[r²SCAN] NbWO₄, (100) slab, approximately 10 Å in thickness, {110}-oriented with respect to the parent tetragonal axes: calculated bandgap = 0.00 eV
[PBE] ordered Ba₀.₅Sr₀.₅F₂ (R3̄m, #166), (112̄0) slab, 4.3-Å-thick slab: calculated bandgap = 5.70 eV
[r²SCAN] NbMoS₄ (Cm, #8): calculated bandgap = 0.00 eV
[PBEsol] germanium (Ge) (Cmcm, #63), (001) slab, H-capped slab of thickness 13.2 Å (remark: doubtful: the k-points may have missed a band edge, or a crossing of bands): calculated bandgap = 0.32 eV
[r²SCAN] HfNF (F-43m), (110) surface, 16.3 Å film: calculated bandgap = 3.60 eV
[HSE06@PBE] hafnium oxysulfide (HfOS) (P2₁3, #198), (001) slab, 8.4-Å-thick slab: calculated bandgap = 3.31 eV
[PBEsol] TaPO5 (P4/nmm), (100) surface, 9.7 Å film: calculated bandgap = 2.49 eV
[PBE] antimony (Sb), (0001) slab, ~15 Å thick, outermost Sb replaced by Bi: calculated bandgap = 0.00 eV
[HSE06@PBE] KAgBr2 (P-3m1), (10-10) surface, 11.0 Å film: calculated bandgap = 3.42 eV
[HSE06] BaSbCl (Cc, #9): calculated bandgap = 0.88 eV
[HSE06@PBE] GaAl₂NP₂ (I4̄m2, #119), (100) slab, 3.7-Å-thick slab: calculated bandgap = 2.28 eV
[HSEsol] zinc-blende Si₀.₅Ge₀.₅: calculated bandgap = 1.12 eV [experiment: Si0.5Ge0.5 (alloy, amorphous): optical gap = 1.45 eV (film, hydrogenated a-Si,Ge:H, about 50 at.% Ge, glow discharge, Tauc plot)]
[HSE06] lead telluride (PbTe) (Fm3̄m, #225): calculated bandgap = 1.01 eV [experiment: band gap = 0.31 eV (rock salt, 300 K)]
[r²SCAN] TiNbGe₄ (F222, #22), (110) slab, 8.6-Å-thick slab: calculated bandgap = 0.00 eV
[PBE] silver (Ag), (0001) slab, ~10 Å thick, outermost Ag replaced by Au: calculated bandgap = 0.00 eV
[HSE06@PBE] orthorhombic barium fluoride (Pnma, #62): calculated bandgap = 8.95 eV [experiment: BaF2 (Fm-3m): band gap = 10.5 eV]
[rSCAN] cubic aluminum antimonide, (110) slab, 19.8-Å-thick slab: calculated bandgap = 0.90 eV [experiment: bulk AlSb (sphalerite, F-43m): band gap = 1.6 eV (298 K)]
[optB88-vdW] In2GaSe4 (P3m1): calculated bandgap = 0.00 eV
[r²SCAN] Ga₂CO (R3m, #160), (112̄0) slab, 4.9-Å-thick slab: calculated bandgap = 0.26 eV
[LDA] magnesium titanate (MgTiO₃), two-dimensional (2D) nanosheet: calculated bandgap = 3.47 eV
[r²SCAN] TiSnS₄, (110) slab, ca. 8 Å thick, in the ordered crystal's own setting, outermost S sites occupied by Te: calculated bandgap = 0.26 eV
[PW91] rock-salt hafnium carbide: calculated bandgap = 0.00 eV
[optB86b-vdW] NaTiWO4 (P3m1), sheet, 2 layers: calculated bandgap = 0.00 eV
[PBEsol] InGa₂Sb₃ (Imm2, #44), (100) slab, 8.8-Å-thick slab: calculated bandgap = 0.57 eV
[LDA] B3N2As (C2/m): calculated bandgap = 0.00 eV
[HSE06@PBE] BaGa₂As₂ (P2₁/c, #14), (010) slab, 14.8-Å-thick slab: calculated bandgap = 1.42 eV
[PBE] NiPt (C2/m, #12): calculated bandgap = 0.00 eV [experiment: Pt0.5Ni0.5 (alloy, disordered fcc, Fm-3m): band gap = 0 eV (a metal, no gap)]
[HSE06] zinc-blende cadmium sulfide (F4̄3m, #216): calculated bandgap = 2.19 eV [experiment: band gap = 2.4 eV (sphalerite)]
[HSE06@PBE] CdZnO2 (P3m1), (11-20) surface, 3.4 Å film: calculated bandgap = 2.92 eV
[HSEsol] ScGe₂SbTe₅ (P3m1, #156): calculated bandgap = 0.68 eV
[PBE] brookite TiO2 (Pbca), (010) surface, 4.6 Å film: calculated bandgap = 3.36 eV [experiment: bulk TiO2 (brookite, Pbca): band gap = 3.2 eV]
[HSE06] As2Se3 (P21/c), sheet, 1 layer: calculated bandgap = 2.22 eV [experiment: bulk As2Se3 (P21/c): band gap = 1.8 eV]